Hg$_{2}$Al (space group P2$_{1}$/m); LDA; N(E) within ~0.2 eV of E$_{F}$ 0.342 states/eV per atom
TaWGe$_{2}$Si$_{2}$ (space group Cmmm); LAK; ΔE$_{f}$ -0.05 eV/atom
CdZn$_{7}$Se$_{2}$Te$_{6}$ (space group Pmm2), -0.8% biaxial strain in the (010) plane; HSEsol; calculated direct band gap 1.769 eV
Mo2IrRh (space group P4/mmm), +2.4% biaxial strain in the (001) plane, other dimensions held; GGA-PBEsol (remark: without LO-TO splitting); ω$_{max}$(Γ) 179 cm⁻¹
TiSnS4 (space group P2221); PET-MAD-S 1.6 (machine-learned potential); ΔE$_{f}$ -0.85 eV/atom
VFeSb (space group F-43m); PBEsol0; calculated direct band gap 2.813 eV
Ba$_{2}$LaNbO$_{6}$ (space group I4/m); GGA-PBEsol; ΔE$_{f}$ -3.10 eV/atom
NaBaSF (space group P4/nmm); GGA-PBEsol; CBM effective mass 0.37 m_0
LaScSi (space group I4/mmm); HSE; N(E) within ~0.2 eV of E$_{F}$ 0.780 states/eV per atom
HfZrGe$_{2}$As$_{2}$ (space group P4mm); SevenNet-l3i5 (machine-learned potential); C44 50.35 GPa; ν (Hill average) 0.294; longitudinal wave velocity of the polycrystalline aggregate 4.850 km/s; polycrystalline transverse sound velocity 2.618 km/s; θ$_{D}$ from the mean sound velocity 327.3 K
CsH2N (space group Cm); GGA-PBEsol; V/N 18.2 Å³/atom
Ba2BiNbO6 (space group C2/m), +1.6% uniaxial strain along [001]; GW (G₀W₀@r2SCAN); calculated direct band gap 2.946 eV; vs observed: Ba2BiNbO6 (double perovskite, R-3): smallest direct gap = 3.24 eV (film, UV-vis transmission and reflection)